Calculated properties

HgP2Rb4 (space group R-3m); r²SCAN; mean atomic volume 40.2 Å3/atom
P2ScTi (space group R-3m), pressure: 10 GPa; r2SCAN+D3(BJ); mean atomic volume 15.5 Å3/atom
In3NSb2 (space group I-4m2); PET-OMAD-S (machine-learned potential); mean atomic volume 26.9 Å3/atom
C2HfW2 (space group Immm); HSE12s+SOC; mean atomic volume 12.9 Å3/atom
FeHfPt2 (space group P4/mmm); HSE; mean atomic volume 15.8 Å3/atom
Al2InP3 (space group P3m1), pressure: 1 GPa; PET-OMAD-S (machine-learned potential); mean atomic volume 21.7 Å3/atom
CoFe2Si (space group I-4m2); GGA-PBEsol; mean atomic volume 10.6 Å3/atom
MgZn3O4 (space group P-43m), at 2 GPa; r²SCAN; mean atomic volume 11.7 Å3/atom
MgHfCu4 (space group F-43m); GGA-PBEsol; mean atomic volume 13.9 Å3/atom
Na2Cu2ZrSe4 (space group C2/m); SevenNet-0 (machine-learned potential); mean atomic volume 21.4 Å3/atom
ZrSe2 (space group R-3m); HSE06+D3(BJ); mean atomic volume 24.0 Å3/atom
Pb2SSnTe2 (space group P3m1); HISS; mean atomic volume 31.1 Å3/atom
FeRuSi8 (space group Cmmm); r²SCAN; mean atomic volume 14.8 Å3/atom
D1a Ni4W, uniaxial [100] strain of -2%; CHGNet 0.3.0 (machine-learned potential); mean atomic volume 11.6 Å3/atom [expt.: unstrained Ni4W (I4/m): volume = 11.67 Å³/atom (diffraction)]
ordered Si0.5Ge0.5 (space group P6_3mc), ε_biax = +1% in the (10-10) plane; revTPSS; mean atomic volume 21.8 Å3/atom
aluminium niobate (space group F-43m), pressure: 6 GPa; PET-OMAD-S+D3(BJ) (machine-learned potential); mean atomic volume 22.3 Å3/atom
AcCsF4 (space group P4/mmm); GGA-PBEsol; mean atomic volume 20.5 Å3/atom
Na3S2Se2Ta (space group Fmm2); GGA-PBEsol; mean atomic volume 29.7 Å3/atom
AuHfLu2 (space group P4/mmm); HSE; mean atomic volume 24.1 Å3/atom
ScPdZnSn (space group F-43m); HSE; mean atomic volume 17.9 Å3/atom
As2B4P3Sb (space group R3m), pressure: 6 GPa; DFT-LDA; mean atomic volume 13.9 Å3/atom
Ag3Au4CuSc4 (space group I4mm); r²SCAN; mean atomic volume 18.0 Å3/atom
Sn2PtS3Se3 (space group P3m1); r2SCAN+rVV10; mean atomic volume 23.1 Å3/atom
GaLi2Te4Tl (space group I-4), uniaxial [001] strain of +2%; PBEsol+D3(BJ); mean atomic volume 29.9 Å3/atom